## hcp Fe
DFT-r2SCAN results
volume: 12.2 Å³ per atom
observed: Fe (Im-3m): volume 11.64 Å³/atom (10 K, diffraction)

## Fe2Ti2O7 [C2/m]
derived from the RPA on the spins' coupling (on r²SCAN+U's orbitals) results
RPA energy of the ferromagnetic state relative to the most stable antiparallel order: 45 meV per magnetic atom

## Ag2In2Te3S [C2]
DFT-r2SCAN results
mass per unit volume: 5.69 g cm⁻³
signed distance to the hull of all other phases (positive above): 16 meV/atom
cohesive energy of the solid: 2.94 eV atom⁻¹

## ZnV3O7 [Pnma]
r²SCAN+U results
volume: 12.2 Å³ per atom

## Sr2Sn(OH)8 [P21/c]
DFT-HSE06 results
calculated minimum direct band gap: 5.85 eV

## CdGa4P4S [R3m]
DFT-HSE06 results
calculated energy band gap: 2.36 eV

## AgCdInS3 [Cm]
derived from DFT (r²SCAN) results
energy gap Eg of the r²SCAN calculation used as input to G₀W₀: 0.61 eV

## Rh4InAs3 [Pm]
DFT-r2SCAN results
bulk modulus K: 158 GPa

## glaserite-type Tl2MoO4
DFT-HSE06 results
calculated energy band gap: 4.07 eV

## Li5Mn3Ti2O10 [P-1]
r²SCAN+U results
mass per unit volume: 4.01 g cm⁻³
signed distance to the hull of all other phases (positive above): 24 meV/atom

## CrNbO4 [I41md]
r²SCAN+U results
E_form: -2.75 eV atom⁻¹

## Sr2YCu2GaO7 [Ima2], (010) slab
DFT-r2SCAN results
γ_surf: 1.29 J m⁻²

## MgMnTe2 [I-42d]
DFT-r2SCAN results
mass per unit volume: 4.25 g cm⁻³
signed distance to the hull of all other phases (positive above): 14 meV/atom
cohesive energy of the solid: 3.19 eV atom⁻¹

## Sc4In2O9 [P-3]
DFT-r2SCAN results
bulk modulus K: 179 GPa

## Li2SrSiSe4 [I-42m], (100) slab
r²SCAN+rVV10 results
ionization potential: 6.26 eV

## Sc2NS [P63/mmc]
DFT-r2SCAN results
mass per unit volume: 3.92 g cm⁻³
signed distance to the hull of all other phases (positive above): 34 meV/atom
density of states at the Fermi level: 0.42 per eV per atom

## A-site-ordered perovskite YCu3Mn4O12 [Im-3]
r²SCAN+U results
maximum atomic magnetic moment μ_max: 2.87 μB
magnetization: 0.61 T
absolute value of the spin polarization at EF: 100 %
magnetic energy difference ΔE = E_other − EFM (lowest-energy other order): -51 meV per magnetic atom
observed: saturation moment per atom 0.47 μB

## SrCo2V2O8 [I41cd]
r²SCAN+U results
mass per unit volume: 4.55 g cm⁻³
signed distance to the hull of all other phases (positive above): -11 meV/atom

## Li2Mn4N3 [P21/c]
DFT-r2SCAN results
bulk modulus K: 98 GPa

## Fe5SiB2 [I4/mcm], double counting: fixed, bands: r2scan, kelvin: 600
r²SCAN+DMFT at 600 K with a fixed double counting, paramagnetic results
DMFT spectral gap in the paramagnetic state: 0.0 eV
maximum persistent local magnetic moment along one axis in the paramagnetic state (DMFT): 0.78 μB
largest instantaneous local magnetic moment along one axis from DMFT: 1.88 μB
observed: Fe5SiB2 (I4/mcm): band gap 0 eV (metallic, no gap)

## Zn4MnS5 [P3m1], (11-22) slab
DFT-r2SCAN results
remark: perhaps lowered by a distortion
γ_surf: 0.65 J m⁻²

## SrAuGa [Imm2]
DFT-r2SCAN results
volume: 23.9 Å³ per atom

## C36 NbZn2 [P63/mmc], (11-24) surface
DFT-r2SCAN results
γ_surf: 2.10 J m⁻²

## Mg2Ta2O7 [P21/c]
G₀W₀@r²SCAN (with r²SCAN's spin-orbit coupling added) results
calculated G0W0+SOC direct band gap: 5.86 eV
calculated energy of the minimum direct gap above Eg in G₀W₀ with SO coupling: 0.08 eV